crystal, symmetry, case, method, remark, result, expt.
NaAgHgSiSeTe3, P1, -, PET-OMAD-S (machine-learned potential), -, formation enthalpy -0.25 eV per atom, -
KLaS2, R-3m, -3% uniaxial strain along [1-100], HSE06, -, calculated band gap 3.38 eV, "KLaS2 (R-3m): band gap 3.82 eV (doped, band edge in photoluminescence excitation)"
Sn2O, "P-3m1, trigonal", -, r2SCAN, without LO-TO splitting, highest-frequency Γ mode without LO–TO splitting 161 cm⁻¹, -
In2BNP2, "Cm, monoclinic", -, r2SCAN, -, minimum optical phonon frequency ω_min at the Γ point (imaginary modes negative) 77.97 cm⁻¹, -
2H-tungsten(IV) telluride, -, -, r2SCAN+rVV10, -, "minimum optical phonon frequency ω_min at the Γ point (imaginary modes negative) 21.37 cm⁻¹; average κ_L at 300 K 17.58 W/mK; κ_L (⊥ c, 300 K) 25.21 W/mK; lattice thermal conductivity in the c direction at 300 K 2.310 W/mK; average lattice thermal conductivity of the isotopically pure crystal at 300 K 18.12 W/mK", -
RuPtAl2, "P4/mmm, tetragonal", -, r2SCAN, -, DOS near E_F (about ±0.4 eV) 0.172 states/eV per atom; maximum zone-centre phonon frequency ω_max of the modelled cell 352.6 cm⁻¹; excess enthalpy over a mechanical mixture of Pm-3m RuAl and Pm-3m PtAl -161.8 meV atom⁻¹, -
Al2InB2As5, "Cm, monoclinic", -, PBEsol+D3(BJ), doubtful: the gap is so narrow that the bands may be inverted, hole effective mass m_h* harmonically averaged over directions 0.294 m_e, -
D022 TaNi3, -, -, LDA, -, DOS near E_F (about ±0.2 eV) 0.357 states/eV per atom; mean Fermi speed 4.555 10⁵ m/s, -
Hf3TiSe5Te3, "P3m1, trigonal", at 8 GPa, r2SCAN+rVV10, -, minimum optical phonon frequency ω_min at the Γ point (imaginary modes negative) 26.98 cm⁻¹, -
iron monoboride, "P-6m2, hexagonal", +2.25% (11-20) biaxial strain, MS-PBEl, -, V/N 8.3 Å3/atom, "unstrained FeB (Pnma): volume 8.23 Å³/atom (300 K, diffraction)"
CuBiW2O8, "P1, triclinic", -, HSE06, -, calculated E_g^dir 2.601 eV, "smallest direct gap 1.95 eV (powder, optical absorption)"
GaAl2N3, "P3m1, trigonal", -1% (0001) biaxial strain, r2SCAN, -, "minimum optical phonon frequency ω_min at the Γ point (imaginary modes negative) 149.5 cm⁻¹; average κ_L at 300 K 154.2 W/mK; κ_L (⊥ c, 300 K) 186.0 W/mK; lattice thermal conductivity in the c direction at 300 K 90.73 W/mK; average lattice thermal conductivity of the isotopically pure crystal at 300 K 163.8 W/mK", -
BiCuSeO, "P4/nmm, tetragonal", +1.5% (001) biaxial strain, HSE06, -, calculated E_g^dir 1.201 eV, -
ZrS2, P63mc, +1.2% uniaxial strain along [0001], HSE06+D3, -, "calculated E_g^dir 2.576 eV; energy difference ΔE with respect to the unstrained lattice 0.086 meV atom⁻¹; uniaxial stress (+ tensile, − compressive) 0.230 GPa", -
Rh4CuAl5, "P4/mmm, tetragonal", -, rev-vdW-DF2, -, DOS near E_F (about ±0.2 eV) 0.240 states/eV per atom, -
PbCd4Se5, Imm2, +5.4% shear strain between [100] and [010], PBEsol, without LO-TO splitting, highest-frequency Γ mode without LO–TO splitting 187 cm⁻¹, -
MoCu3, "P4/mmm, tetragonal", -, LDA, -, calculated band gap 0.00 eV, -
Al3InSnO8, "Cm, monoclinic", -, PBEsol, -, isotropic aggregate V_S 3.786 km/s; Θ_D (elastic) 555.5 K, -
HfAuCuAl, F-43m, -, MS0, -, formation enthalpy -0.54 eV per atom, -
Ti6Ga2C, "P4/mmm, tetragonal", uniaxial [001] strain of -2%, PBEsol, -, minimum optical phonon frequency ω_min at the Γ point (imaginary modes negative) 142.8 cm⁻¹, -
NaRa2O6Br, "Fm-3m, cubic", "-1.5% equibiaxial strain in (001), other strain components zero", PBEsol, -, calculated band gap 0.82 eV, -
RuAl2, Fddd, -, MACE-MPA-0 (machine-learned potential), -, V/N 13.8 Å3/atom, -
ScAl3Ga2N6, "P3m1, trigonal", -, TASK, -, calculated E_g^dir 4.164 eV, -
PbGe3O8, P2/m, -, PBEsol, -, hole effective mass m_h* harmonically averaged over directions 1.752 m_e; isotropic shear modulus μ (Hill approximation) 96.88 GPa; polycrystalline Young's modulus (Hill) 248.8 GPa; ν (Hill average) 0.284; polycrystalline P-wave velocity 6.644 km/s, -
β-molybdenum monoboride, "Cmcm, orthorhombic", +3.6% (100) biaxial strain, HSE06, -, minimum optical phonon frequency ω_min at the Γ point (imaginary modes negative) 179.5 cm⁻¹, -
Ta2Rh, I4/mcm, on the lattice of Ta2Co, PBEsol, -, resistivity ρ at 300 K 35.7 μΩ·cm, -
Ca2AgAu5Ga4, "Immm, orthorhombic", -, PET-MAD-S 1.6 (machine-learned potential), -, isotropic aggregate V_S 1.721 km/s; Θ_D (elastic) 214.1 K, -
Cs2RuCl6, Fm-3m, -, LDA, -, largest atomic spin magnetic moment 1.399 μ_B, -
ZrNi2Cu3, "P6/mmm, hexagonal", -, PET-OMat-S (machine-learned potential), -, isotropic shear modulus μ (Hill approximation) 62.31 GPa; polycrystalline Young's modulus (Hill) 164.0 GPa; C11 239.5 GPa; C12 114.1 GPa; C13 97.12 GPa; C33 243.1 GPa, -
Ga4NP2Bi, Pmm2, -, PBEsol, -, minimum optical phonon frequency ω_min at the Γ point (imaginary modes negative) 38.21 cm⁻¹, -
ZrCrAu8, "P4/m, tetragonal", in the ZrTiAu8 lattice, r2SCAN+rVV10, -, calculated band gap 0.00 eV, -
Cu2In, "C2/c, monoclinic", +1.2% (010) biaxial strain, r2SCAN, -, minimum optical phonon frequency ω_min at the Γ point (imaginary modes negative) 41.22 cm⁻¹, -